Computed values

SevenNet-0 (machine-learned potential) run on Mg₃Se₂Te (P3m1) finished: enthalpy of formation = -1.12 eV atom⁻¹
DFT (r2SCAN) run on manganese molybdenum nitride (Mn₂MoN) (R3m), -1% biaxial strain in the (11-20) plane finished: electronic DOS in a window of about ±0.2 eV centered on the Fermi energy = 0.764 states/eV per atom, mean Fermi speed = 2.556 10⁵ m/s, spin polarization near the Fermi level = -23.70 %, largest atomic spin magnetic moment = 2.652 μB
SCAN+rVV10 run on vanadium molybdenum aluminum carbide (V₃MoAl₂C₂) (P3m1) (remark: doubtful: it includes the strain energy of another functional's geometry) finished: enthalpy of formation = -0.50 eV atom⁻¹
hybrid DFT (HSE06) run on Nb-Cr-Mo compound Nb₂Cr₃Mo (R3̄m) finished: electronic DOS in a window of about ±0.2 eV centered on the Fermi energy = 0.576 states/eV per atom
DFT (r2SCAN) run on ordered Cs₀.₅Rb₁.₅Cd₂OS₂ (P1) finished: ρ_calc = 4.545 g/cm^3, average nearest-neighbor distance = 2.497 Å, unit-cell parameter a = 6.871 Å, lattice parameter b = 7.396 Å, unit-cell edge length c = 8.388 Å, average nearest-neighbor distance at the 3-coordinate S site = 2.614 Å
HSE03 run on ordered Al₀.₅In₀.₅SiTe₃ (P312) finished: average electron effective mass = 0.29 mₑ
hybrid DFT (HSE06) run on U (Im-3m) finished: electronic DOS in a window of about ±0.2 eV centered on the Fermi energy = 1.800 states/eV per atom, mean Fermi speed = 5.765 10⁵ m/s
hybrid DFT (HSE06) run on InGa₅AsBi₅ (P3m1) (remark: doubtful: it includes the strain energy of another functional's geometry) finished: enthalpy of formation = -0.09 eV atom⁻¹
SCAN run on tantalum boride (Ta₃B₄) (Immm), +1.2% biaxial strain in the (001) plane finished: electronic DOS in a window of about ±0.2 eV centered on the Fermi energy = 0.265 states/eV per atom
AM05 run on ordered LiSn₀.₅Ge₀.₅Se₂ (I4̄2m) finished: enthalpy of formation = -0.66 eV atom⁻¹
hybrid DFT (HSE06) run on PbFCl-type CaFCl, +1.2% biaxial strain in the (001) plane finished: frequency of the lowest Γ-point optical mode (negative values denote imaginary frequencies) = 123.5 1/cm
DFT (PBEsol) run on Pt-Ni compound Pt₃Ni₄ (Immm), spins ferromagnetic finished: enthalpy of formation = -0.08 eV atom⁻¹
PBEsol+DMFT run on hafnium zirconium vanadium nitride (Hf₃Zr₂VN₆) (P3m1), +1% biaxial strain in the (0001) plane finished: largest persistent d-electron local moment in the paramagnet = 1.036 μB, largest instantaneous d-shell magnetic moment = 1.979 μB, mass enhancement factor = 1.621
GW (G0W0@r²SCAN) run on Hg₂Be₃Se₃Te₂ (Cm), -2% uniaxial strain along [010] finished: computed band gap = 1.28 eV
r²SCAN+rVV10 run on monoclinic tetrathiafulvalene (C₆H₄S₄) finished: enthalpy of formation = 0.13 eV atom⁻¹; vs measured: formation enthalpy 290.8 kJ/mol (from the enthalpy of combustion)
SevenNet-0 (machine-learned potential) run on hafnium niobium tungsten nitride (Hf₂Nb₃WN₆) (Amm2) finished: frequency of the lowest Γ-point optical mode (negative values denote imaginary frequencies) = 19.83 1/cm
DFT (r2SCAN) run on rocksalt HfN (Fm3̄m), +2.4% uniaxial strain along [111], other dimensions held finished: electronic DOS in a window of about ±0.2 eV centered on the Fermi energy = 0.305 states/eV per atom, mean Fermi speed = 10.69 10⁵ m/s, strain-induced change in total energy = 9.080 meV atom⁻¹, uniaxial stress (tension positive) = 10.24 GPa
DFT (PBEsol) run on ZrAu2Al (P63/mmc), -2.4% biaxial strain in the (0001) plane, other dimensions held finished: electronic DOS in a window of about ±0.2 eV centered on the Fermi energy = 0.512 states/eV per atom, strain-induced change in total energy = 24.87 meV atom⁻¹, average of the two in-plane principal stresses (tension taken as positive) = -9.693 GPa
PBEsol+DMFT run on BaCuO2 (Cmmm), +1.6% uniaxial strain along [010] finished: largest persistent d-electron local moment in the paramagnet = 0.794 μB, largest instantaneous d-shell magnetic moment = 0.921 μB
HSE06+D3 run on C₅FeO₅ (C2/c), at 0.5 GPa finished: computed minimum vertical band gap = 4.894 eV
HSE06+D3(BJ) run on VSeS (Pm), on the lattice of TaSeS finished: computed band gap = 0.00 eV
DFT (PBEsol) run on magnesium scandium tin oxide (MgSc₂SnO₆) (R3) (remark: doubtful) finished: directional harmonic mean hole mass ⟨1/mh*⟩⁻¹ = 5.242 mₑ
DD-PBE0 run on BaSr₂AlO₄F (I4/mcm) finished: computed minimum vertical band gap = 7.464 eV
r²SCAN+rVV10 run on lead mercury telluride (PbHgTe₂) (Amm2) finished: volume per atom = 32.1 Å^3/atom